Computed values

formula & symmetry & case & functional & remark & result & experiment \\
\hline
NbZn2Al & P4/mmm, No. 123 & - & MS2 & doubtful: it includes the strain energy of another functional's geometry & energy of formation -0.32 eV per atom & - \\
TaTi2C3 & P4/nmm, No. 129 & - & r2SCAN & - & computed band gap 0.00 eV & - \\
InAl5N6 & P31m, No. 157 & on the lattice of GaAl5N6 & r2SCAN & - & mean distance to the nearest neighbour 1.872 Å; mean distance from the In site to its 4 nearest neighbours 2.109 Å & - \\
cubic BAs & F-43m & +1% biaxial strain in the (110) plane & PET-OMat-S (machine-learned potential) & - & volume 14.2 Å³ per atom & unstrained BAs (F-43m): volume = 13.63 Å³/atom (diffraction) \\
Ta2Si & I4/mcm & - & OFR2 & - & density of states within about 0.2 eV of the Fermi level 0.545 states/eV per atom & - \\
Zn3Y & Pm-3m & - & WC & - & density of states within about 0.2 eV of the Fermi level 0.794 states/eV per atom; mean Fermi velocity 4.969 10⁵ m/s & - \\
BaIn2S2Se2 & Cccm, No. 66 & - & PBEsol0 & - & computed smallest direct gap 3.608 eV & - \\
MgZrF6 & Fm-3m, No. 225 & - & SOGGA & - & energy of formation -3.65 eV per atom & - \\
Sr2CaNi3Si6 & C2/m, No. 12 & - & SevenNet-0 (machine-learned potential) & - & volume 18.6 Å³ per atom & - \\
CdI2-type SiS2 & - & +1.5% biaxial strain in the (0001) plane & rVV10 & - & energy relative to the unstrained cell 5.652 meV/atom; mean in-plane stress, positive in tension 3.145 GPa & - \\
LiTlS & P3m1, No. 156 & - & PBEsol & - & energy of formation -0.74 eV per atom & - \\
Zr4Ta4Si3Ge & Amm2, No. 38 & - & PBEsol & doubtful: it relaxed to a cell whose proportions differ from the given one's by over 8% & computed band gap 0.00 eV & - \\
Ca4Cu4SbAs3 & I4mm, No. 107 & - & r2SCAN+D4 & - & density of states within about 0.4 eV of the Fermi level 0.085 states/eV per atom & - \\
Cu2CdPbS2Te2 & Fmm2, No. 42 & at 2 GPa & PBEsol & without LO-TO splitting & top optical phonon 286 cm⁻¹ & - \\
ScAl3N4 & Amm2, No. 38 & at 8 GPa & MACE-MPA-0 (machine-learned potential) & - & volume 11.2 Å³ per atom & - \\
MgHfIrIn & F-43m, No. 216 & - & HSE06 & - & lattice constant a 4.637 Å; lattice constant b 4.638 Å; lattice constant c 6.558 Å; density 12.01 g/cm³; mean distance to the nearest neighbour 2.840 Å; mean distance from Hf to its 8 nearest neighbours 2.840 Å & - \\
Y2ScInN4 & Pmm2, No. 25 & -3.6% uniaxial strain along [001] & PBE0-1/3 & - & computed smallest direct gap 3.112 eV & - \\
Fr2KBiH2F4 & I4/mmm, No. 139 & - & r2SCAN+D3(BJ) & - & hole mass (harmonic mean over directions) 0.956 m_e & - \\
Ta2NbWRu2 & Cmmm, No. 65 & +3% uniaxial strain along [001] & r2SCAN & - & longest distance from Ru to its first shell of neighbours 3.283 Å; mean transverse strain -0.974 % & - \\
SrCaMo2O8 & I-4 & - & PET-OMat-S (machine-learned potential) & - & volume 14.3 Å³ per atom & - \\
BCl3 & P63/m, No. 176 & at 2 GPa & rVV10 & - & volume 21.5 Å³ per atom & BCl3 (P63/m) at ambient pressure: volume = 26.21 Å³/atom (diffraction) \\
ScIn3GaN5 & R3m, No. 160 & - & mTASK & - & hole mass (harmonic mean over directions) 0.543 m_e & - \\
PdNi3Si4 & Amm2 & -2% biaxial strain in the (100) plane & r2SCAN+rVV10 & - & density of states within about 0.2 eV of the Fermi level 0.248 states/eV per atom; energy relative to the unstrained cell 7.696 meV/atom; mean in-plane stress, positive in tension -5.025 GPa & - \\
NiCuS2 & P-4m2, No. 115 & - & LDA & - & energy of formation -0.27 eV per atom & - \\